polar orthorhombic ZrO$_2$, Co interstitial by the study of a defect (r2SCAN, against HSE06's band edges) → defect formation energy for a midgap Fermi level, minimized over the allowed atomic chemical potentials 2.62 eV, ΔE$_f$ of the interstitial (E$_F$ at mid-gap, μ of the pure element) 2.62 eV
FeAsS (P2$_1$/c, #14) by r2SCAN meta-GGA → D$_{calc}$ 6.34 g cm⁻³, formation energy with respect to competing phases 5 meV/atom, cohesion energy 3.86 eV/atom [experiment: density = 6.1 g/cm³ (arsenopyrite)]
ScCd8Ga7P8S8 (P1) by r2SCANh → computed bandgap energy 2.48 eV
YSiO (P4/nmm, #129) by DFT (PBEsol) → magnetic moment per atom 0.00 μ_B/atom
V$_6$O$_{13}$ (C2, #5) by HSE06 hybrid DFT → largest site-resolved magnetic moment 0.71 μ_B, magnetization 0.00 T, energy of the lowest non-ferromagnetic order relative to the ferromagnetic state -6 meV per magnetic atom
Ca$_3$GeN(100) (Pm-3m, #221) by RPBE (remark: on the CaGe side of (100), next to Ca and Ge, at a higher saddle than the lowest, with the bond at 1.84 Å) → RPBE transition-state energy for N$_2$ dissociation 1.434 eV
V3C (P6322), (11-21) surface by r2SCAN meta-GGA → surface energy γ 2.84 J m-2
hexagonal perovskite Ba$_5$Ta$_4$O$_{15}$ by DFT-LDA → bulk modulus B 140 GPa
NiAl$_8$Si$_7$O$_{28}$(10-1) (P1, #1) by r2SCAN meta-GGA → surface energy γ 1.11 J m-2
Ba$_{24}$Bi$_{15}$SbO$_{64}$ (R3m, #160) by HSE06 hybrid DFT → computed fundamental gap including spin–orbit effects 2.99 eV
SrAl2O4 (Pnma) by HSE06 hybrid DFT → cell volume per atom 10.1 Å^3/atom [experiment: SrAl2O4 (P21): volume = 13.71 Å³/atom (diffraction)]
Ba$_4$Ti$_6$Si$_4$O$_{25}$ (C2/m, #12) by r2SCAN+U → cell volume per atom 13.2 Å^3/atom